When BaAl2TiO6 in P4/mmm is calculated with DFT-PBEsol, the electron effective mass is 0.92 m₀.
We ran SevenNet-l3i5+D3(BJ) (machine-learned potential) on orthorhombic AsGaInP in Pmm2, no. 25 (uniaxial [010] strain of -1.2%) and found that its min. optical phonon freq. at Γ (imag. as negative) is 76.88 cm-1.
When orthorhombic Nb₂Pd₃Se₈ in Pbam, no. 55 is calculated with TPSS, the calculated bandgap energy is 0.49 eV.
We ran DFT-PBEsol on trigonal CN₃VW₃ in P3m1, no. 156 (keeping the NbW₃CN₃ lattice) and found that its electronic density of states near the Fermi level (within about 0.2 eV) is 0.465 states/eV per atom.
When orthorhombic CGe₇ in Amm2, no. 38 is calculated with r2SCAN+SOC, the electronic density of states near the Fermi level (within about 0.2 eV) is 0.093 states/eV per atom.
When tetragonal lithium calcium germanate in I4̄2m, no. 121 (under biaxial strain of -1.5% in the (001) plane) is calculated with DFT-PBEsol, the min. optical phonon freq. at Γ (imag. as negative) is 180.0 cm-1 and the mean electronic dielectric constant ε_∞ is 3.354.
We ran DFT-PBEsol on cubic Mg₄SSe₃ in Pm3̄m, no. 221 and found that its volume per atom is 20.0 A^3/atom.
We ran DFT (LDA) on TiTa5Al2C4 in P3m1 (-1.6% uniaxial strain along [11-20]) and found that its calculated bandgap energy is 0.00 eV.
We ran DFT-PBEsol on monoclinic C₃GeSi₄ in Pm, no. 6 (under biaxial strain of -1% in the (001) plane) and found that its volume per atom is 12.3 A^3/atom.
When rhombohedral GeNi₈Si₇ in R3, no. 146 is calculated with SevenNet-l3i5 (machine-learned potential), the volume per atom is 11.7 A^3/atom.
When monoclinic sodium carbonate (under biaxial strain of +3% in the (001) plane) is calculated with DFT-PBEsol, the volume per atom is 11.8 A^3/atom. Experiment gives unstrained Na2CO3 (C2/m) a volume of 11.52 Å³/atom (diffraction).
When SiO2 in P213 (-1.2% uniaxial strain along [110]) is calculated with non-SCC DFTB (tight binding) (remark: doubtful), the total energy per atom referenced to zero strain is -6.436 meV per atom and the axial stress under uniaxial loading (tensile positive) is 0.515 GPa.
When hexagonal N₅Nb₃Ta₂ in P6̄m2, no. 187 is calculated with DFT-r2SCAN, the calculated bandgap energy is 0.00 eV.
We ran PBE0 on monoclinic manganese phosphorus trisulfide in C2/m, no. 12 (uniaxial [010] strain of +0.75%) and found that its calculated bandgap energy is 3.66 eV. Experimentally, unstrained MnPS3 (C2/m) has a band gap of 3.0 eV.
When cubic Ru₂Zn₃ in P4₁32, no. 213 is calculated with SevenNet-l3i5 (machine-learned potential), the min. optical phonon freq. at Γ (imag. as negative) is 40.80 cm-1.
We ran DFT (LDA) on CrNbO4 in I-4m2 (+1% biaxial strain in the (001) plane) and found that its net spin moment is 0.49 μB/atom.
When hexagonal LaPt₅ in P6/mmm, no. 191 is calculated with PW91 (remark: doubtful), the electronic density of states near the Fermi level (within about 0.2 eV) is 0.623 states/eV per atom.
When trigonal CuPdSn₂ in P3m1, no. 156 (keeping the AuCuSn₂ lattice) is calculated with DFT-PBEsol, the electronic density of states near the Fermi level (within about 0.4 eV) is 0.432 states/eV per atom.
We ran optB86b-vdW on trigonal C₃Ge₂PbSi₄ in P3m1, no. 156 and found that its calculated bandgap energy is 0.00 eV.
When CsTi2P2 in I4/mmm is calculated with MACE-MPA-0 (machine-learned potential), the volume per atom is 26.0 A^3/atom.
When Sc3InN4 in C2/m is calculated with DFT-PBE, the volume per atom is 11.9 A^3/atom.
When trigonal CdHgSTe in P3m1, no. 156 ([0001] axis strained by +1%, remaining dimensions unchanged) is calculated with SevenNet-0+D3(BJ) (machine-learned potential), the total energy per atom referenced to zero strain is 0.603 meV per atom and the axial stress under uniaxial loading (tensile positive) is 0.631 GPa.
When rhombohedral Fe₃Hf in R3̄m, no. 166 is calculated with DFT-PBEsol, the electronic density of states near the Fermi level (within about 0.4 eV) is 1.161 states/eV per atom, the near-E_F spin polarization is -50.50 % and the max. atomic spin moment m_s is 2.042 Bohr magnetons.
We ran PET-OMat-S (machine-learned potential) on cubic CoCuNiSn in F4̄3m, no. 216 and found that its formation energy per atom is 0.07 eV atom⁻¹.
When ZrTiSi2 in Pmmm is calculated with DFT-PBEsol, the G_VRH is 50.90 GPa, the Young's modulus E in the Hill approximation is 135.5 GPa, the isotropic Poisson ratio (VRH) is 0.331, the longitudinal wave speed c_L in a polycrystal is 6.274 km/s, the polycrystalline transverse sound velocity is 3.151 km/s and the elastic-constant Debye temperature T_D is 419.2 K.
When GeSnO4 in P63mc is calculated with SevenNet-0+D3(BJ) (machine-learned potential), the formation energy per atom is -1.39 eV atom⁻¹.
We ran DFT-PBEsol on CuSbSe2 in R-3m and found that its formation energy per atom is -0.13 eV atom⁻¹. As measured, CuSbSe2 (Pnma) has a formation enthalpy of -98.49 kJ/mol (powder, 298 K, EMF).
When tetragonal CdNb₂Se₆ in P4₂/mnm, no. 136 is calculated with DFT-PBEsol (remark: doubtful: it includes the strain energy of another functional's geometry), the formation energy per atom is -0.44 eV atom⁻¹.
We ran DFT-PBEsol on LiSbS2 in P-3m1 and found that its elastic-constant Debye temperature T_D is 311.3 K.
When monoclinic AsCuMn₂Se₄ in Cm, no. 8 is calculated with mBJ (remark: doubtful), the calculated bandgap energy is 0.51 eV.
When cubic NPPb₃ in Pm3̄m, no. 221 is calculated with DFT-PBE, the volume per atom is 25.1 A^3/atom.
When trigonal HgMgO₂ in P3m1, no. 156 is calculated with DFT-PBE, the volume per atom is 15.0 A^3/atom.